Task: estimate the DFT (PBE) result for HfS2 [I41/amd, #141].
Answer: formation enthalpy -1.46 eV per atom

Q: What does DFT (PBE) give for defect chalcopyrite ZnGa2Se4 [I-4] (+3% biaxial strain in the (001) plane) (remark: without LO-TO splitting)?
A: The ω_max(Γ) is 236 1/cm.
As measured, unstrained ZnGa2Se4 (I-4) has a highest zone-centre phonon of 259 cm⁻¹ (room-temperature Raman).

Task: estimate the PET-OMat-S (machine-learned potential) result for cubic Ag2O (biaxial ε∥ = -1%, (001) plane).
Answer: volume 18.6 A^3/atom
In the lab, unstrained Ag2O (Pn-3m) shows a volume of 17.98 Å³/atom (diffraction).

Q: What does DFT (PBEsol) give for CdHgZnSe3 [Imm2] (remark: without LO-TO splitting)?
A: The ω_max(Γ) is 202 1/cm.

Task: estimate the DFT (PBEsol) result for alpha-AlF3 [R-3c].
Answer: CBM effective mass 0.54 m₀

Task: estimate the PBE0@PBE result for GeSi5C6 [P31m, #157].
Answer: calculated minimum direct energy gap 3.864 eV

Task: estimate the DFT-LDA result for MgZn3SSe3 [Pm, #6] (biaxial ε∥ = -2%, (001) plane).
Answer: volume 21.4 A^3/atom

Task: estimate the DFT (PBEsol) result for Ba3Sc2O5F2 [I4/mmm, #139].
Answer: crystallographic density Dx 5.474 g/cc, average nearest-neighbor distance 2.278 Å, a-axis length 4.133 Å, lattice constant c 22.02 Å and Sc-site bond length averaged over the 5 nearest neighbours 2.062 Å

Task: estimate the DFT (PBE) result for Fe3GaO6 [R3, #146] (biaxial ε∥ = +0.5%, (0001) plane).
Answer: maximum site-projected spin moment 3.790 Bohr magnetons, elastic strain energy 0.443 meV per atom and mean in-plane stress σ∥ (positive = tensile) 1.670 GPa

Q: What does optB88-vdW give for Ta2Pt3SSe9 [P3m1, #156] (remark: doubtful: it includes the strain energy of another functional's geometry)?
A: The formation enthalpy is -0.47 eV per atom.

Task: estimate the optB88-vdW result for TaNb5P6 [Imm2, #44].
Answer: DOS within ~0.4 eV of EF 0.264 states/eV per atom

Task: estimate the SevenNet-0 (machine-learned potential) result for SrNiMnAs2 [I-4m2, #119].
Answer: formation enthalpy -0.63 eV per atom

Task: estimate the DFT (PBE) result for AuIn3Sn4 [C2/m, #12].
Answer: DOS within ~0.2 eV of EF 0.473 states/eV per atom

Q: What does DFT (PBE) give for Ga2GeSiO7 [Cm, #8]?
A: The volume is 11.5 A^3/atom.

Q: What does DFT (PBEsol) give for Pd3Ni3GeSi2 [P-6, #174]?
A: The volume is 12.6 A^3/atom.

Task: estimate the optB86b-vdW result for GeSi5 [P3m1, #156] (+2% biaxial strain parallel to (0001), zero out-of-plane strain).
Answer: calculated minimum direct energy gap 0.435 eV

Task: estimate the SevenNet-l3i5 (machine-learned potential) result for NiTi2 [Fm-3m, #225] (with the lattice vectors of NiCu2) (remark: without LO-TO splitting).
Answer: ω_max(Γ) 315 1/cm

Q: What does DFT (PBEsol) give for CaGa2 [P6/mmm, #191] (initialized in the P6/mmm phase)?
A: The crystallographic density Dx is 4.692 g/cc, the average nearest-neighbor distance is 2.729 Å and the lattice constant c is 3.891 Å.
Experimentally, it has a = 4.323, c = 4.323 Å (AlB2 type).

Task: estimate the r²SCAN+D3(BJ) result for InGaSSe [R3m] (-1.5% uniaxial strain along [11-20]).
Answer: volume 25.2 A^3/atom

Task: estimate the MACE-MPA-0 (machine-learned potential) result for zeta′-Ag2Ga.
Answer: volume 17.3 A^3/atom

Task: estimate the hybrid DFT (HSE06) result for a sheet of ZrSe2.
Answer: ionization energy 5.99 eV

Q: What does SevenNet-0 (machine-learned potential) give for Ag2Te [Cmce, #64]?
A: The G_VRH is 8.02 GPa, the Hill Young's modulus EH is 22.90 GPa, the energy relative to the P21/c phase is 28.60 meV per atom, the Poisson's ratio (Voigt–Reuss–Hill average) is 0.427, the longitudinal wave speed cL in a polycrystal is 2.845 km/s and the vt (polycrystal) is 1.017 km/s.

Q: What does AM05 give for SrNbO2Se [P4/mmm, #123] (pressure: 5 GPa)?
A: The DOS within ~0.2 eV of EF is 0.296 states/eV per atom.

Task: estimate the DFT (PBEsol) result for PdNiIn3 [P3m1, #156] (uniaxial strain ε = +1.5% along [0001]) (remark: doubtful).
Answer: elastic strain energy 2.095 meV per atom

Q: What does DFT (PBE) give for Ag6STeI2 [C2, #5] (uniaxial strain ε = -0.75% along [001])?
A: The calculated bandgap is 0.38 eV.

Task: estimate the DFT (PBE) result for Nb5Cu4Si4 [I4/m] (+1% biaxial strain in the (001) plane).
Answer: (001) out-of-plane strain -0.887 %

Q: What does DFT-LDA give for Se [Pmma]?
A: The bulk modulus B is 67 GPa.
In the lab, Se (phase not stated) shows a bulk modulus of 9.1 GPa (298 K, isothermal).

Q: What does DFT (PBE) give for CdHgZnS3 [P3m1, #156] (biaxial ε∥ = +2%, (0001) plane)?
A: The volume is 25.0 A^3/atom.

Task: estimate the DFT (PBEsol) result for Al3AsSb2 [P3m1].
Answer: mh* (harmonic average over directions) 0.181 m₀, G_VRH 31.17 GPa, Hill Young's modulus EH 79.33 GPa, single-crystal elastic constant C11 104.3 GPa and single-crystal elastic constant C12 36.54 GPa

Q: What does DFT (PBE) give for Sr2FeI6 [Fm-3m, #225]?
A: The calculated minimum direct energy gap is 0.616 eV.

Task: estimate the rigid-ion Morse (force field) result for Mg3Zn4O7 [R3m, #160] (R3m ordering, 29% unlike pairs).
Answer: volume 11.8 A^3/atom

Task: estimate the PET-OMAD-S (machine-learned potential) result for Au4InGe [R3, #146].
Answer: formation enthalpy -0.01 eV per atom